{"compound": "hexagonal Ta3NiS6", "space_group": "P6_322, no. 182", "system": "Sn on the Ni site, 1 in 4", "method": "vdW-DF2", "electronic DOS in a window of about ±0.4 eV centered on the Fermi energy [states/eV per atom]": 0.442, "spin polarization ratio near the Fermi energy [%]": 3.39, "net magnetic moment of the simulation cell (spin only) [μB]": 4.032, "highest spin magnetic moment among all atomic sites [μB]": 0.718}
{"compound": "orthorhombic TiCoAl(110) slab", "space_group": "Cmcm, no. 63", "system": "10.9 Å film", "method": "EAM (force field)", "surface formation energy [J/m2]": 1.63}
{"compound": "monoclinic ZrTi2TaN4", "space_group": "P2/m, no. 10", "system": "vanadium on the Ta site, 1 in 4", "method": "PET-OMat-S (machine-learned potential)", "substitution energy E_sub [eV]": 0.02}
{"compound": "rhombohedral Ca2S", "space_group": "R-3m, no. 166", "method": "r2SCAN-L", "electronic DOS in a window of about ±0.4 eV centered on the Fermi energy [states/eV per atom]": 0.429}
{"compound": "PrAlGe", "space_group": "I41md", "experiment": "ordered moment = 2.29 μB (for Pr, at 1.6 K, by neutron diffraction, on a powder)", "method": "DFT-PBEsol", "spin polarization ratio near the Fermi energy [%]": 87.16, "highest spin magnetic moment among all atomic sites [μB]": 2.084}
{"compound": "hexagonal SrAl2", "space_group": "P6/mmm, no. 191", "method": "DFT-r2SCAN", "remark": "doubtful: it includes the strain energy of another functional's geometry", "E_form [eV atom⁻¹]": -0.24}
{"compound": "trigonal Pb2CdSe2Te", "space_group": "P-3m1, no. 164", "method": "DFT-HSE06", "calculated bandgap energy [eV]": 0.95}
{"compound": "cubic RbBaHgBi(110) slab", "space_group": "F-43m, no. 216", "system": "5.9 Å film", "method": "DFT-r2SCAN", "conduction band minimum below the vacuum level [eV]": 1.78}
{"compound": "trigonal Cd3ZnS3Te(11-20) slab", "space_group": "P3m1, no. 156", "system": "6.2 Å film", "method": "DFT-PBEsol", "surface formation energy [J/m2]": 0.27}
{"compound": "tetragonal BeZn3Te4(100) slab", "space_group": "I-42m, no. 121", "system": "14.9 Å film", "method": "HISS", "ionisation energy [eV]": 6.25}
{"compound": "AuCu2", "space_group": "I41/amd", "method": "optB86b-vdW", "remark": "doubtful: it includes the strain energy of another functional's geometry", "E_form [eV atom⁻¹]": -0.04}
{"compound": "graphite (C)", "space_group": "P63/mmc", "system": "S substituting for C (site 1 of 2), 1 in 48", "method": "PET-MAD-S 1.6 (machine-learned potential)", "remark": "doubtful: it includes the strain energy of another functional's geometry", "substitution energy E_sub [eV]": 4.37}
{"compound": "BaBiAgSSe2", "space_group": "Cmcm", "method": "DFT-HSE06", "calculated bandgap energy [eV]": 1.93}
{"compound": "trigonal YSiTe3", "space_group": "P-31m, no. 162", "system": "free-standing 2D crystal, 1 layer", "method": "HSE06+BSE", "E_b^exc of the direct-exciton ground state [eV]": 0.538}
{"compound": "thortveitite-type Co2As2O7(110) slab", "system": "14.9 Å film", "method": "r2SCAN+rVV10", "net magnetization [μ_B/atom]": 0.55}
{"compound": "tetragonal BaFeCoP2(100) slab", "space_group": "I-4m2, no. 119", "system": "3.7 Å film", "method": "DFT-HSE06", "remark": "doubtful: it includes the strain energy of another functional's geometry", "surface formation energy [J/m2]": 0.70}
{"compound": "orthorhombic Ni4AuZn3", "space_group": "Pmma, no. 51", "system": "neutral Ni on the Zn site (site 3 of 3), 32-atom cell", "method": "r2SCAN+rVV10", "electronic DOS in a window of about ±0.4 eV centered on the Fermi energy [states/eV per atom]": 0.723}
{"compound": "monoclinic MgSn3Zn2O6", "space_group": "Cm, no. 8", "system": "neutral Cu interstitial defect, 24-atom cell, from the pure elements", "method": "r2SCAN+rVV10", "remark": "doubtful: a label or description may not fit the structure that was computed", "energy of formation [eV]": 2.66}
{"compound": "Ge8SSe5Te2", "space_group": "Pm", "system": "P substituting for Te (site 2 of 2), 1 in 4", "method": "SCAN", "remark": "doubtful: it includes the strain energy of another functional's geometry", "substitution energy E_sub [eV]": 0.93}
{"compound": "RhSb", "space_group": "Pnma", "method": "DFT (LDA)", "electronic DOS in a window of about ±0.2 eV centered on the Fermi energy [states/eV per atom]": 0.434}
{"compound": "orthorhombic Zr3NbN3", "space_group": "Cmcm, no. 63", "method": "BEEF-vdW", "remark": "doubtful: it includes the strain energy of another functional's geometry", "E_form [eV atom⁻¹]": -1.38}
{"compound": "hexagonal CrN2", "space_group": "P6_3/mmc, no. 194", "system": "W on the Cr site, 1 in 18", "method": "DFT-r2SCAN", "substitution energy E_sub [eV]": 0.43}
{"compound": "orthorhombic HfZr2N", "space_group": "Immm, no. 71", "method": "MACE-MPA-0 (machine-learned potential)", "bulk modulus K [GPa]": 121}
{"compound": "PtPd2Au", "space_group": "C2/m", "method": "DFT-HSE06", "electronic DOS in a window of about ±0.2 eV centered on the Fermi energy [states/eV per atom]": 0.894, "average electron speed at the Fermi level [10⁵ m/s]": 4.150}